Simulation summary

ScAlO3 in R3c, no. 161
functional: PBE0
calculated maximum bandgap in the neighbourhood of the Fermi energy: 7.430 eV
calculated occupied-unoccupied gap: 7.430 eV

Mg2ZnO3 in P-1, no. 2
functional: PBEsol
calculated maximum bandgap in the neighbourhood of the Fermi energy: 2.534 eV
calculated occupied-unoccupied gap: 2.534 eV

ordered AlSe0.5S0.5 in R3m, no. 160, P atom occupying a S lattice site (PS) (site 1 of 2), 1 in every 8 substituted
functional: PBE+D3(BJ)
remark: doubtful: the moment doesn't fit the electron count, so bands are partly filled on this k-mesh
calculated maximum bandgap in the neighbourhood of the Fermi energy: 0.883 eV
calculated occupied-unoccupied gap: 0.000 eV

2H-MoTe2 in P63/mmc, no. 194, ε_biaxial = +2%, strain plane (0001)
functional: HSE06@PBE
calculated maximum bandgap in the neighbourhood of the Fermi energy: 1.001 eV
calculated occupied-unoccupied gap: 1.001 eV
measured: unstrained MoTe2 (2H (alpha), P63/mmc): band gap = 0.96 eV (77 K, scanning tunneling spectroscopy)